Calculated properties

Compound & Symmetry & System & Functional & Remark & Result & experiment \\
\hline
CuNiPdO4 & P4122 & - & r2SCAN & - & largest local moment 1.25 μ_B; μ0M 0.16 T; absolute value of the spin polarization at EF 100 %; energy of the lowest non-ferromagnetic order relative to the ferromagnetic state 11 meV per magnetic atom & - \\
cubic Pb8Zr7WO24 & Pm-3m, No. 221 & - & r2SCANh & - & largest local moment 0.83 μ_B; μ0M 0.04 T & - \\
HgS & P63mc & - & r2SCAN+rVV10 & - & formation energy from the elements -0.20 eV atom⁻¹ & HgS (phase not stated): formation enthalpy -58.16 kJ/mol (298 K) \\
tetragonal HfRh2Au & P4/mmm, No. 123 & - & r2SCAN & - & formation energy from the elements -0.75 eV atom⁻¹ & - \\
cubic Cu31P & Pm-3m, No. 221 & NM calculation & r2SCAN & - & volume 11.5 Å³ per atom & - \\
hexagonal CaAu6Al4 & P-6m2, No. 187 & compare: mixture & BEEF-vdW & - & BEEF-vdW formation energy -0.432 eV atom⁻¹; formation energy uncertainty from the BEEF-vdW ensemble 0.135 eV atom⁻¹; ensemble uncertainty of the reaction energy for formation from the competing phases 21 meV per atom; share of ensemble functionals that energetically favor it over the mixture of competing phases 12 % & - \\
TiO & P-62m & - & r2SCAN & - & volume 10.3 Å³ per atom & TiO (Fm-3m): volume 9.11 Å³/atom (diffraction) \\
orthorhombic perovskite SrNbO3 & - & sulfur at an interstitial site & r2SCAN & with the framework broken & S binding energy (one added atom) -0.94 eV & - \\
hexagonal Ho5Si3C & P63/mcm, No. 193 & (0001)-oriented surface & r2SCAN & - & surface energy per unit area 1.16 J/m^2 & - \\
tetragonal Zn2GaPN4 & I-4, No. 82 & manganese incorporated on the gallium sublattice & r2SCAN, against HSE06's band edges & - & donor CTL below the CB minimum 2.52 eV; acceptor ionisation energy (EA − EV) 2.02 eV; min(ET − EV, EC − ET) for the deepest defect level 1.86 eV; defect emission peak energy 1.47 eV; classical barrier for nonradiative carrier capture 0.97 eV & - \\
monoclinic Zn17RhW18N36 & C2/m, No. 12 & - & r2SCANh & the magnetic order is undecided & magnetization M 0.01 μ_B/atom & - \\
Zr3Bi2Te & Cmcm & - & r2SCAN+rVV10 & - & rigidity modulus 63 GPa; modulus of elasticity 155 GPa & - \\
monoclinic Zn16Si16Sb31As & C2, No. 5 & (20-1)-oriented surface & r2SCAN & may be polar & surface energy per unit area 0.72 J/m^2 & - \\
triclinic SrMg8Cd15S24 & P1, No. 1 & (11-1)-oriented surface & r2SCAN & - & surface energy per unit area 0.48 J/m^2 & - \\
tetragonal Ag2CuSbTe4 & I-42m, No. 121 & (211)-oriented surface & r2SCAN+rVV10 & - & surface energy per unit area 0.35 J/m^2 & - \\
tetragonal YScSb & P4/nmm, No. 129 & - & r2SCAN & - & crystallographic density Dx 5.51 g/cm^3; energy above the convex hull of competing phases -49 meV per atom; cohesive energy of the solid 4.58 eV atom⁻¹; Fermi-level density of states 0.63 per eV per atom & - \\
tetragonal MgSnP2 & I-42d, No. 122 & - & HSE06 & - & computed minimum vertical gap between the valence and conduction bands 2.14 eV & - \\
BeCdSn2P4 & I-4 & (100) surface & r2SCAN & - & surface energy per unit area 0.84 J/m^2 & - \\
tetragonal KMgSb & P4/nmm, No. 129 & - & HSE06 & - & computed minimum vertical gap between the valence and conduction bands 1.90 eV; computed Eg (with SOC) 1.68 eV & - \\
orthorhombic Ca3Au2Bi2 & Cmmm, No. 65 & - & r2SCAN & - & crystallographic density Dx 8.23 g/cm^3; energy above the convex hull of competing phases 39 meV per atom; cohesive energy of the solid 3.39 eV atom⁻¹; Fermi-level density of states 0.31 per eV per atom & - \\
rhombohedral Sr24Ca7GeO32 & R3m, No. 160 & - & r2SCAN & - & compression modulus 93 GPa & - \\
Ti3TcZn2 & P4/mmm & - & r2SCAN & the magnetic order is undecided & largest local moment 0.48 μ_B; μ0M 0.00 T; absolute value of the spin polarization at EF 0.00 %; energy of the lowest non-ferromagnetic order relative to the ferromagnetic state -4 meV per magnetic atom & - \\
antiperovskite Pr3SnN & - & - & r2SCAN & - & compression modulus 82 GPa & - \\
tetragonal La8Hf15CoIr16 & P-4m2, No. 115 & - & r2SCAN & - & largest local moment 2.09 μ_B; μ0M 0.00 T; absolute value of the spin polarization at EF 0.00 %; energy of the lowest non-ferromagnetic order relative to the ferromagnetic state -5 meV per magnetic atom & - \\